Simulation summary

Ba2CaZr3O9 [Amm2] was studied in DFT (PBEsol), where its computed electronic band gap equals 3.21 eV.
Within HSE06 hybrid DFT, a (100)-oriented surface of Si3Ge2Sn [Imm2] (6.1 Å film, hydrogen-capped) is found to have an electron affinity (EA) of 3.23 eV.
Within PET-OMAD-S (machine-learned potential), a (110)-oriented surface of zinc-blende ZnSe [F-43m] (6.1 Å film) is found to have a γ_surf of 0.43 J/m². Experiment gives it a surface energy of 0.6 J/m² ((110) face, fracture energy, fracture experiments).
A sheet of CuNi3I8 [C2/m] (1 layer) was studied in DFT-LDA, where its electronic DOS in a window of about ±0.2 eV centered on the Fermi energy equals 0.600 states/eV per atom, its DOS spin polarization near E_F equals 26.63 % and its maximum spin magnetic moment on a single atom equals 1.093 μB.
Within PET-OMAD-S (machine-learned potential), the point defect Bi_Si (next to 3 Si and 1 Sn) in SnSi7 [P-43m] (1 in 28) is found to have a ΔE_sub of 1.17 eV.
ScGa2Al3N6 [C2/m] was studied in DFT (PBE), where its shortest interatomic distance d_min equals 2.018 Å.
A (100)-oriented surface of PdZnAl4 [I422] (9.3 Å film) was studied in r2SCAN meta-GGA (remark: doubtful: it includes the strain energy of another functional's geometry), where its γ_surf equals 1.06 J/m².
Within HSE06@PBE, the (010) surface of GeC5Si2 [Cm] (6.0 Å film) is found to have a VBM depth below vacuum of 5.61 eV.
Within PBEsol+D3(BJ), a sheet of Ga8Se5S3 is found to have a VBM depth below vacuum of 5.98 eV.
cubic gallium antimonide was studied in r2SCAN meta-GGA, where its longitudinal acoustic velocity (polycrystalline average) equals 4.043 km s⁻¹, its polycrystalline shear wave velocity equals 2.331 km s⁻¹ and its Debye temperature from elastic constants equals 251.1 K. Measurements on it find a longitudinal speed of sound of 4.3 km/s, a transverse speed of sound of 2.52 km/s and a Debye temperature of 269 K (cubic, 300 K).
Within SevenNet-0 (machine-learned potential), LaLuO3 [Imma] is found to have a ΔH_f of -3.58 eV/atom.
The point defect Sn_Ga (site 3 of 3) in Ga3AlO6 [Cm] (1 in 9) was studied in PBE+D3(BJ), where its computed maximum gap around the Fermi energy equals 1.877 eV and its computed energy gap between occupied and unoccupied states equals 0.000 eV. Experiment gives Al0.5Ga1.5O3 (alloy, monoclinic beta, C2/m) a band gap of 5.15 eV (film, XPS energy loss onset).
Within MS2, the point defect Al_Si in zinc-blende SiGe (1 in 16) (remark: doubtful: it includes the strain energy of another functional's geometry) is found to have a ΔE_sub of 0.41 eV.
A (100)-oriented surface of titanium orthosilicate [Pmn2_1] (4.2 Å film) was studied in rigid-ion Morse (force field), where its γ_surf equals 2.35 J/m².
The point defect Sb_Se (site 1 of 3) in SnPtSSe3 [P3m1] (1 in 12) was studied in r2SCAN+D3(BJ)-ATM, where its electronic DOS in a window of about ±0.4 eV centered on the Fermi energy equals 0.237 states/eV per atom.
Within HSE06@PBE, the point defect Y_Ta[0] in M'-type yttrium tantalate (24-atom cell) is found to have a computed maximum gap around the Fermi energy of 4.081 eV, a computed energy gap between occupied and unoccupied states of 1.749 eV, a total spin magnetic moment of the cell of 2 μB and a maximum spin magnetic moment on a single atom of 0.325 μB. In experiments on YTaO4 (P2/c), the optical gap is 5.1 eV (at an unstated temperature, from absorption and luminescence, on a powder).
Within DFT (PBEsol), a (110)-oriented surface of fluorite strontium fluoride (8.0 Å film) (remark: doubtful: it includes the strain energy of another functional's geometry) is found to have a γ_surf of 0.57 J/m². Experimentally, SrF2 (fluorite, Fm-3m) has a surface energy of 0.26 J/m² (controlled cleavage).
Within DFT-LDA, a (10-10) film of Re3Co (about 9 Å thick, with Mo for the outermost Re) is found to have a vacuum work function of 4.52 eV.
A (11-20)-oriented surface of NaYAsBr [R3m] (16.5 Å film) was studied in HSE06@PBE, where its VBM depth below vacuum equals 4.58 eV.
B19 MoIr was studied in DFT (PBEsol), where its electronic DOS in a window of about ±0.2 eV centered on the Fermi energy equals 0.674 states/eV per atom and its mean Fermi velocity ⟨v_F⟩ equals 5.732 10⁵ m/s.
Within DFT (PBEsol), the point defect Pd_Cu in theta-Al2Cu (1 in 8) is found to have an electronic DOS in a window of about ±0.4 eV centered on the Fermi energy of 0.359 states/eV per atom.
PtPBr [P3m1] was studied in PBE+D3(BJ) (remark: doubtful: the gap is so narrow that the bands may be crossed or inverted), where its computed lowest direct bandgap equals 1.100 eV.
A (001)-oriented surface of θ-alumina (10.9 Å film) was studied in PBE+D4, where its electron affinity (EA) equals 3.75 eV. As measured, Al2O3 (phase not stated) has an electron affinity of 1 eV.
Within DFT (PBEsol), a (111)-oriented surface of Cu3Au-type Pt3Zn (6.7 Å film) is found to have an electronic DOS in a window of about ±0.2 eV centered on the Fermi energy of 0.991 states/eV per atom.